Q: What does r2SCAN give for HfTa2V3C6 in P4/mmm?
A: The average volume per atom is 10.4 Å³/atom.

Task: estimate the rev-vdW-DF2 result for Pb3ZnSe2Te2 in R-3m.
Answer: average volume per atom 30.1 Å³/atom

As measured, SnO2 (P42/mnm) has a volume of 11.92 Å³/atom (diffraction).
Q: What does LDA give for pyrite-type SnO2 in Pa-3?
A: The average volume per atom is 10.8 Å³/atom.

Q: What does HSE06+D3(BJ) give for NS2O in P-1?
A: The average volume per atom is 18.6 Å³/atom.

Q: What does LDA give for Sc2Te in I4/mmm (+3% biaxial strain in the (001) plane)?
A: The average volume per atom is 22.0 Å³/atom.

Q: What does LDA give for Sb2O2Se in I4/mmm?
A: The average volume per atom is 16.2 Å³/atom.

Task: estimate the PET-OMAD-S (machine-learned potential) result for Ga6AlAsSb6 in Imm2 (uniaxial strain ε = +0.5% along [100]).
Answer: average volume per atom 27.7 Å³/atom

Task: estimate the GFN1-xTB (tight binding) result for Al4P3As in R3m (-1% biaxial strain in the (0001) plane).
Answer: average volume per atom 21.2 Å³/atom

Q: What does PET-OMAD-S (machine-learned potential) give for IrAl5 in Pmmm?
A: The average volume per atom is 14.9 Å³/atom.

Task: estimate the TM result for PdPtH6 in R-3 (-1.6% (10-10) biaxial strain).
Answer: average volume per atom 7.7 Å³/atom

Task: estimate the PET-OMAD-S (machine-learned potential) result for SiGe in P3m1 (at a pressure of 3 GPa).
Answer: average volume per atom 20.5 Å³/atom

Task: estimate the r²SCAN+D3(BJ) result for BeHg2Zn2Te5 in R3m.
Answer: average volume per atom 29.5 Å³/atom